First-principles data

As measured, unstrained ZnO (P63mc) has a volume of 11.80 Å³/atom (diffraction). When B3 zinc(II) oxide (-2.4% uniaxial strain along [110]) is calculated with r²SCAN, the atomic volume is 11.7 Å^3/atom.
When Ga2AsBi (I-42d) is calculated with optB88-vdW (remark: doubtful: it includes the strain energy of another functional's geometry), the formation energy from the elements is -0.12 eV per atom.
Experiment gives Cd0.25Zn0.75S (alloy, P63mc) a band gap of 3.2 eV (film, optical absorption). When the cadmium zinc sulfide CdZn₃S₄ (R3m, No. 160) is calculated with DD-r2SCANH, the calculated direct band gap is 3.253 eV.
When AgAlCOCl₄ (P-1, No. 2) is calculated with r2SCAN+D3(BJ), the frequency of the highest optical mode at Γ in the computed cell is 2197 cm^-1.
We ran MACE-MPA-0 (machine-learned potential) on C11b Cr₂Al (I4/mmm, No. 139) (+0.8% biaxial strain in the (110) plane) and found that its softest optical mode frequency at q = 0 (negative if unstable) is 169.3 cm^-1.
We ran PET-OMat-S (machine-learned potential) on NiZn2Si (I-4m2) and found that its bulk modulus B_0 is 115 GPa.
We ran HSE on BaCa5Ga2O2 (I4/mmm) and found that its bulk modulus B_0 is 48 GPa.
We ran PET-MAD-S 1.6 (machine-learned potential) on intermetallic Li₃MgLa₂Pd₄ (C222, No. 21) and found that its Voigt–Reuss–Hill shear modulus is 18.31 GPa, its Young's modulus E in the Hill approximation is 49.81 GPa, its frequency of the highest optical mode at Γ in the computed cell is 409.3 cm^-1, its enthalpy of mixing ΔH_mix from the I4/mmm end members Mg₂LaPd₂ and Li₂LaPd₂ is -4.704 meV/atom, its Poisson's ratio (Voigt–Reuss–Hill average) is 0.360 and its aggregate compressional wave velocity V_P is 3.667 km/s.